Computed values

| compound | space group | case | method | remark | calculated band gap [eV] | observed |
|---|---|---|---|---|---|---|
| CsAsCl$_{4}$ | P2$_{1}$ | - | r2SCAN | - | 3.17 | - |
| Tm$_{4}$Si$_{2}$O$_{7}$S$_{3}$ | I4$_{1}$/amd | - | HSE06 | 4f levels left out | 3.66 | - |
| wurtzite GaP | P6$_{3}$mc | - | HSE06 | - | 2.17 | GaP (wurtzite, P63mc): band gap = 2.13 eV (nanostructure, 4 K) |
| Pb$_{3}$SiTe$_{4}$ | Pm$\bar{3}$m | - | HSE06 | without spin-orbit coupling | 0.45 | - |
| KIrAs | P4/nmm | - | rev-vdW-DF2 | - | 0.00 | - |
| NaBaAlH$_{6}$ | Pnma | - | HSE06 | - | 3.64 | - |
| hcp Mn | - | no spin | r2SCAN | - | 0.00 | Mn (P4132): band gap = 0 eV (a metal, no gap) |
| Bi2MgTiO6 | R3 | - | HSE06 | - | 3.91 | - |
| CsLu$_{4}$F$_{13}$ | Cm | - | r2SCAN0 | - | 9.70 | - |
| HfSi2 | P6422 | - | r2SCAN | - | 0.00 | HfSi2 (Cmcm): band gap = 0 eV (metallic, no gap) |
| LiCo2O4 | C2/c | - | r2SCAN+U | - | 1.50 | - |
| Ag$_{2}$PbP$_{2}$O$_{7}$ | P$\bar{1}$ | - | r2SCAN | - | 2.76 | - |
| ZnSiAsP | I2$_{1}$2$_{1}$2$_{1}$ | - | r2SCAN+rVV10 | - | 1.36 | - |
| Ti$_{3}$PtN | Pm$\bar{3}$m | - | r2SCAN | - | 0.00 | - |
| LaTh3N4 | Cmmm | - | r2SCAN+rVV10 | - | 0.00 | - |
| YNbGe | P4/nmm | - | revTPSS | - | 0.00 | - |